C54 TiSi2 [Fddd], -1.2% uniaxial strain along [100] by HSEsol → theoretical band-gap energy 0.00 eV [experiment: unstrained TiSi2 (Fddd): band gap = 0 eV (a metal, no gap)]
LaHf2Hg3In6 [C2/m, monoclinic] by MACE-MPA-0 (machine-learned potential) (remark: without LO-TO splitting) → highest optical phonon frequency at Γ 171 cm^-1
CrSe2 [Cmcm] by hybrid DFT (HSE06) → net spin moment 0.00 μB per atom
HfZr4Cu [P4/mmm] by LDA+SOC → near-Fermi-level density of states (DOS, window half-width ≈ 0.2 eV) 1.226 states/eV per atom
CaInSnH [P3m1, trigonal] by DFT-PBEsol (remark: without LO-TO splitting) → highest optical phonon frequency at Γ 1163 cm^-1
TaNbP2 [Pmm2], -0.75% biaxial strain in the (010) plane by optPBE-vdW → volume per atom 16.0 Å^3/atom
Sn3Ge4C [P3m1, trigonal], under 6 GPa by hybrid DFT (HSE06) → theoretical band-gap energy 0.00 eV
La2ZnGa [Pmm2, orthorhombic] by DFT-PBEsol → enthalpy of formation -0.43 eV per atom